formula	space group	case	theory	result	measured
ordered Zr₀.₂₅Ti₀.₇₅Si₂	Amm2	+1.6% uniaxial strain parallel to [010]	r²SCAN	cell parameter a 7.149 angstrom; b 3.631 angstrom; lattice parameter c 13.85 angstrom; mass per unit volume 4.245 g/cm^3; average nearest-neighbor distance ⟨dNN⟩ 2.512 angstrom; smallest first-neighbour distance of titanium 2.594 angstrom	-
AsP2	P21/m	-	PBE+D3(BJ)	cell parameter a 3.955 angstrom; b 3.478 angstrom; lattice parameter c 7.821 angstrom; mass per unit volume 4.351 g/cm^3; average nearest-neighbor distance ⟨dNN⟩ 2.334 angstrom; conventional-cell β 103.8 °	-
cubic strontium titanate	Pm3̄m	-2.4% uniaxial strain parallel to [111]	GGA-PBEsol	cell parameter a 3.881 angstrom; mass per unit volume 5.216 g/cm^3; average nearest-neighbor distance ⟨dNN⟩ 2.096 angstrom; smallest first-neighbour distance of titanium 1.940 angstrom; maximum first-shell bond length around titanium 1.940 angstrom; ⟨ε⊥⟩ 0.608 %	unstrained SrTiO3 (Pm-3m): a = 3.91 Å (single crystal, 298 K, (110)-oriented substrate, X-ray diffraction); unstrained SrTiO3 (cubic, Pm-3m): density 5.11 g/cm³
BaSnCO	P3m1	1 GPa	GGA-PBEsol	cell parameter a 3.758 angstrom; lattice parameter c 6.534 angstrom; mass per unit volume 5.903 g/cm^3; average nearest-neighbor distance ⟨dNN⟩ 2.218 angstrom; smallest first-neighbour distance of barium 2.402 angstrom; maximum first-shell bond length around barium 2.402 angstrom	-
WCrB₈	C2/m	-	GGA-PBE	cell parameter a 7.474 angstrom; b 2.926 angstrom; lattice parameter c 7.444 angstrom; mass per unit volume 6.646 g/cm^3; average nearest-neighbor distance ⟨dNN⟩ 1.838 angstrom; conventional-cell β 98.37 °	-
PbCdTe₂	C2/m	-0.5% (001) biaxial strain	GGA-PBE	cell parameter a 14.73 angstrom; b 4.463 angstrom; lattice parameter c 7.775 angstrom; mass per unit volume 7.574 g/cm^3; average nearest-neighbor distance ⟨dNN⟩ 3.111 angstrom; smallest first-neighbour distance of cadmium 3.056 angstrom	-
Co2Ni3Cu2	Cm	-1.6% uniaxial strain along [001]	GGA-PBEsol	cell parameter a 8.231 angstrom; b 2.477 angstrom; lattice parameter c 7.308 angstrom; mass per unit volume 9.425 g/cm^3; average nearest-neighbor distance ⟨dNN⟩ 2.423 angstrom; smallest first-neighbour distance of copper 2.459 angstrom	-
FePtNi6	Cmcm	-	GGA-PBEsol	cell parameter a 7.102 angstrom; b 10.02 angstrom; lattice parameter c 5.019 angstrom; mass per unit volume 11.21 g/cm^3; average nearest-neighbor distance ⟨dNN⟩ 2.469 angstrom	-
TlSe-type thallium monosulfide	-	4 GPa	r²SCAN	cell parameter a 7.545 angstrom; lattice parameter c 6.759 angstrom; mass per unit volume 8.162 g/cm^3; average nearest-neighbor distance ⟨dNN⟩ 2.726 angstrom; smallest first-neighbour distance of thallium 2.553 angstrom; maximum first-shell bond length around thallium 3.379 angstrom	TlS (TlSe type, I4/mcm) at ambient pressure: a = 7.77, c = 6.79 Å (polycrystal, X-ray diffraction); TlS (tetragonal, I4/mcm) at ambient pressure: density 7.61 g/cm³
Sc₂InN₃	Immm	-	GGA-PBE	cell parameter a 3.253 angstrom; b 4.589 angstrom; lattice parameter c 9.687 angstrom; mass per unit volume 5.667 g/cm^3; average nearest-neighbor distance ⟨dNN⟩ 2.248 angstrom	-
TaVCrC	P3̄m1	3 GPa	LDA	cell parameter a 2.929 angstrom; lattice parameter c 12.51 angstrom; mass per unit volume 10.57 g/cm^3; average nearest-neighbor distance ⟨dNN⟩ 2.184 angstrom; smallest first-neighbour distance of tantalum 2.149 angstrom; maximum first-shell bond length around tantalum 2.149 angstrom	-
PtNiGe2	Pmn21	+2% uniaxial strain along [001]	GGA-PBE	cell parameter a 3.630 angstrom; b 5.539 angstrom; lattice parameter c 6.185 angstrom; mass per unit volume 10.65 g/cm^3; average nearest-neighbor distance ⟨dNN⟩ 2.456 angstrom; smallest first-neighbour distance of germanium 2.441 angstrom	-
Ta3W2C5	R-3m	-1.5% biaxial strain in the (0001) plane	r²SCAN	cell parameter a 3.084 angstrom; lattice parameter c 38.81 angstrom; mass per unit volume 15.13 g/cm^3; average nearest-neighbor distance ⟨dNN⟩ 2.190 angstrom; smallest first-neighbour distance of tantalum 2.208 angstrom; maximum first-shell bond length around tantalum 2.218 angstrom	-
cubic tin dioxide	Pa3̄	-	GGA-PBE	cell parameter a 5.170 angstrom; mass per unit volume 7.243 g/cm^3; average nearest-neighbor distance ⟨dNN⟩ 2.111 angstrom	SnO2 (rutile, P42/mnm): density 6.85 g/cm³
ordered Cs₀.₅Rb₀.₅PbI₃	P4/mmm	4.5 GPa	GGA-PBEsol	cell parameter a 5.902 angstrom; lattice parameter c 11.82 angstrom; mass per unit volume 5.622 g/cm^3; average nearest-neighbor distance ⟨dNN⟩ 3.188 angstrom; smallest first-neighbour distance of rubidium 4.070 angstrom; maximum first-shell bond length around rubidium 4.173 angstrom	-
In₄Al₂P₃Sb₃	Cm	+2.4% uniaxial strain parallel to [100]	r²SCAN	cell parameter a 16.23 angstrom; b 4.263 angstrom; lattice parameter c 10.25 angstrom; mass per unit volume 4.733 g/cm^3; average nearest-neighbor distance ⟨dNN⟩ 2.580 angstrom; smallest first-neighbour distance of phosphorus 2.476 angstrom	-
CuZnH3	Pm-3m	at 3 GPa	GGA-PBE	cell parameter a 3.479 angstrom; mass per unit volume 5.202 g/cm^3; average nearest-neighbor distance ⟨dNN⟩ 1.884 angstrom; smallest first-neighbour distance of zinc 1.740 angstrom; maximum first-shell bond length around zinc 1.740 angstrom; relative change in volume ΔV/V0 -3.845 %	-
Nb₂WCrN₄	Amm2	-1% (001) biaxial strain	GGA-PBEsol	cell parameter a 2.841 angstrom; b 5.537 angstrom; lattice parameter c 9.945 angstrom; mass per unit volume 10.14 g/cm^3; average nearest-neighbor distance ⟨dNN⟩ 2.135 angstrom; smallest first-neighbour distance of nitrogen 2.121 angstrom	-
Y₄CdAs₄S	R3m	-1% uniaxial strain parallel to [0001]	GGA-PBE	cell parameter a 4.537 angstrom; lattice parameter c 54.73 angstrom; mass per unit volume 4.085 g/cm^3; average nearest-neighbor distance ⟨dNN⟩ 2.715 angstrom; smallest first-neighbour distance of cadmium 2.611 angstrom; maximum first-shell bond length around cadmium 2.754 angstrom	-
MoSTe	P3m1	-	rVV10	cell parameter a 3.401 angstrom; lattice parameter c 26.63 angstrom; mass per unit volume 6.364 g/cm^3; average nearest-neighbor distance ⟨dNN⟩ 2.583 angstrom; smallest first-neighbour distance of molybdenum 2.457 angstrom; maximum first-shell bond length around molybdenum 2.753 angstrom	-
ordered PbHf₀.₅Zr₀.₅O₃	P4/mmm	5 GPa	GGA-PBE	cell parameter a 4.129 angstrom; lattice parameter c 8.261 angstrom; mass per unit volume 9.197 g/cm^3; average nearest-neighbor distance ⟨dNN⟩ 2.231 angstrom; mean bond length between the Zr site and its 6 nearest neighbours 2.069 angstrom	-
MoRuN₂	P6₃/mmc	-	r²SCAN	cell parameter a 2.878 angstrom; lattice parameter c 11.10 angstrom; mass per unit volume 9.392 g/cm^3; average nearest-neighbor distance ⟨dNN⟩ 2.144 angstrom	-
VGe₂Sb	P3m1	-	r2SCAN+D3(BJ)	cell parameter a 3.913 angstrom; lattice parameter c 20.41 angstrom; mass per unit volume 5.854 g/cm^3; average nearest-neighbor distance ⟨dNN⟩ 2.561 angstrom	-
Sc₂Ta₂Al₃	P6/mmm	-	GGA-PBEsol	cell parameter a 5.230 angstrom; lattice parameter c 5.262 angstrom; mass per unit volume 7.098 g/cm^3; average nearest-neighbor distance ⟨dNN⟩ 2.702 angstrom	-
h-boron nitride	-	2 GPa	rev-vdW-DF2	cell parameter a 2.505 angstrom; lattice parameter c 6.268 angstrom; mass per unit volume 2.419 g/cm^3; average nearest-neighbor distance ⟨dNN⟩ 1.446 angstrom; smallest first-neighbour distance of boron 1.446 angstrom; maximum first-shell bond length around boron 1.446 angstrom	BN (h-BN, P63/mmc) at ambient pressure: a = 2.504, c = 6.66 Å (298 K, X-ray structural analysis), density 2.28 g/cm³ (298 K)
Eu2Cu3Ga5	P-4m2	-	PBE+U	cell parameter a 4.358 angstrom; lattice parameter c 10.29 angstrom	-
TaW₅Mo₂	Pm	-	GGA-PBEsol	cell parameter a 2.742 angstrom; b 4.465 angstrom; lattice parameter c 10.36 angstrom; mass per unit volume 16.98 g/cm^3; average nearest-neighbor distance ⟨dNN⟩ 2.715 angstrom; conventional-cell β 94.93 °	-
Ge5As3	Pm-3m	-	GGA-PBE	cell parameter a 5.438 angstrom; mass per unit volume 6.071 g/cm^3; average nearest-neighbor distance ⟨dNN⟩ 2.719 angstrom	-
TlAuNP	R3m	at 3 GPa	GGA-PBEsol	cell parameter a 3.551 angstrom; lattice parameter c 20.47 angstrom; mass per unit volume 9.942 g/cm^3; average nearest-neighbor distance ⟨dNN⟩ 2.207 angstrom	-
ZnN₄H₈Br₂	C2/m	-	r²SCAN	cell parameter a 9.307 angstrom; b 8.255 angstrom; lattice parameter c 4.180 angstrom; mass per unit volume 3.104 g/cm^3; average nearest-neighbor distance ⟨dNN⟩ 1.300 angstrom; conventional-cell β 105.5 °	-
anatase TiO2	I41/amd	-	GGA-PBEsol	cell parameter a 3.773 angstrom; lattice parameter c 9.552 angstrom; mass per unit volume 3.902 g/cm^3; average nearest-neighbor distance ⟨dNN⟩ 1.929 angstrom; smallest first-neighbour distance of oxygen 1.929 angstrom; maximum first-shell bond length around oxygen 1.983 angstrom	a = 3.78, c = 9.51 Å (anatase, 300 K), density 3.9 g/cm³ (anatase)
NaMg14V	P-6m2	-	GGA-PBEsol	cell parameter a 6.338 angstrom; lattice parameter c 10.24 angstrom; mass per unit volume 1.930 g/cm^3; average nearest-neighbor distance ⟨dNN⟩ 3.078 angstrom; smallest first-neighbour distance of magnesium 3.035 angstrom; maximum first-shell bond length around magnesium 3.247 angstrom	-